First-principles data

crystal, space group, system, method, V/N [Å³/atom], lab value
RbBSe₃, "P2₁/c, monoclinic", (100) plane strained biaxially by +1.6%, PET-OMAD-S (machine-learned potential), 27, unstrained RbBSe3 (P21/c): volume = 26.77 Å³/atom (diffraction)
IrMoO5, Amm2, +2.4% biaxial strain in the (001) plane, DFT-PBEsol, 13, -
Rh₃Cu₃Al₂, "R3̄m, rhombohedral", -, MACE-MPA-0 (machine-learned potential), 14, -
Sr₂ZrRuO₆, "I4/m, tetragonal", at 3 GPa, DFT-PBEsol, 13, -
LaCu₂Si, "R3̄m, rhombohedral", -, PET-OMat-S (machine-learned potential), 19, -
HfVMoSi₆, "P2, monoclinic", -, DFT-PBE, 14, -
MnZrO2Br2, Pmm2, -, vdW-DF-cx, 20, -
PdAuAg₆, "P4/mmm, tetragonal", uniaxially strained by -1% along [001], DFT-PBEsol, 16, -
TiHfCN, P4/mmm, -, MACE-MPA-0 (machine-learned potential), 11, -
La4FeCuO8, Cmmm, -1.6% biaxial strain in the (010) plane, DFT-PBEsol, 14, -
ScYO₃, "P3m1, trigonal", -, SevenNet-0 (machine-learned potential), 13, -
ordered HgS₀.₅Te₀.₅, "P3m1, trigonal", (0001) plane strained biaxially by -1%, DFT-PBEsol, 30, -